Calculated properties

[rev-vdW-DF2] LaSn₂Pb in P4/mmm: volume = 29.8 Å³ per atom
[optB88-vdW] ZrMoS4 in P-6m2, neutral Zr-on-Mo antisite, 24-atom cell, from the pure elements: defect formation energy = -1.61 eV
[GGA-PBE] MgZn₃Te₄ in P-43m (remark: doubtful): mean electronic relative permittivity = 8.059
[r2SCAN+rVV10] MoO3-II in P21/m, neutral O vacancy (site 2 of 3), 32-atom cell: largest shift of a host atom = 0.176 Å
[PET-OMAD-S (machine-learned potential)] SnGe₅C₆ in Cm: volume = 12.5 Å³ per atom
[r2SCAN+rVV10] TaPtSe4 in P-3m1, neutral Pt interstitial, 24-atom cell, from the pure elements (remark: doubtful: it includes the strain energy of another functional's geometry): defect formation energy = 1.08 eV
[WC] Mg₂SnGe₅O₈ in Pm: volume = 13.7 Å³ per atom
[HSE06@PBE] CdCl2 in R-3m, sheet, 1 layer: theoretical smallest direct gap = 5.312 eV [observed: bulk CdCl2 (R-3m): band gap 6.4 eV (single crystal, near-normal-incidence reflectance)]
[GGA-PBEsol] W₂Ta₂SeSTe₆ in Pm: energy of formation = -0.33 eV per atom
[GGA-PBE] InGaNAs in R3m: density of states within about 0.2 eV of the Fermi level = 0.107 states/eV per atom
[SevenNet-l3i5 (machine-learned potential)] Ba₆GaBiO₂ in P4/mmm: shear modulus (Hill average) = 12.54 GPa, Young's modulus (Hill average) = 32.94 GPa, elastic constant C11 = 47.05 GPa, elastic constant C12 = 21.14 GPa, elastic constant C13 = 20.78 GPa, elastic constant C33 = 45.34 GPa
[SevenNet-l3i5 (machine-learned potential)] HfSnO₄ in Cmmm, F_O center (next to 1 Hf and 2 Sn), substituted fraction x = 1/16: substitution energy = 0.15 eV
[r²SCAN] thiogallate-type CdAl₂S₄, neutral V_S center, 35-site supercell, all Δμ = 0 relative to the elemental phases (remark: doubtful: it includes the strain energy of another functional's geometry): defect formation energy = 3.50 eV
[LDA] As₂S₃ in P2₁/c: theoretical smallest direct gap = 1.630 eV [observed: As2S3 (phase not stated): smallest direct gap 2.8 eV (single crystal, absorption)]
[SCAN] Sn₃SiGeC₃ in P3m1 (remark: doubtful: it includes the strain energy of another functional's geometry): energy of mixing from Sn3SiGe4 and Sn3SiC4 in the P3m1 structure = -166.2 meV/atom
[GGA-PBEsol] Hf₃S₅Se, As_S center (site 1 of 2) in a sheet, doped with 20% arsenic (remark: doubtful): work function = 6.07 eV